First-principles data

FeCoPt2 (space group Fm-3m)
functional: r2SCAN meta-GGA
remark: not the ground state
magnetic moment: 1.51 μ_B/atom

CoPd (space group #166)
functional: DFT (PBEsol)
magnetic moment: 1.08 μ_B/atom
measured: CoPd (alloy, Fm-3m): saturation moment per atom = 1.165 μB (magnetic induction)

PtV2O6 (space group #65)
functional: PBE+U
magnetic moment: 0.00 μ_B/atom

Mn2P2O7 (space group P21/c), +1.6% biaxial strain in the (001) plane
functional: RPBE
remark: not the ground state
magnetic moment: 0.91 μ_B/atom

Ba2TiRuO6 (space group #123), +1.5% equibiaxial strain in (100), other strain components zero
functional: rSCAN
remark: doubtful
magnetic moment: 0.01 μ_B/atom

CoGaAl2O6 (space group #146)
functional: PBE+U
magnetic moment: 0.00 μ_B/atom

Fe4Mn3SnO12 (space group #12)
functional: r2SCAN meta-GGA
magnetic moment: 0.16 μ_B/atom

PdReS2Se2 (space group #156)
functional: rev-vdW-DF2
magnetic moment: 0.15 μ_B/atom

perovskite rubidium manganese fluoride, -3% (001) biaxial strain
functional: PBE+U
magnetic moment: 0.00 μ_B/atom

ReSTe (space group P-6m2)
functional: r2SCAN+rVV10
magnetic moment: 0.16 μ_B/atom

Mn3Co (space group P4/mmm), +2% biaxial strain in the (001) plane
functional: DFT (PBE)
remark: doubtful
magnetic moment: 1.46 μ_B/atom

ilmenite-type MnNiO3 (space group #148), +3% uniaxial strain parallel to [1-100]
functional: PW91
remark: not the ground state
magnetic moment: 1.00 μ_B/atom
measured: unstrained MnNiO3 (R-3): saturation moment per atom = 0.152 μB (0 K)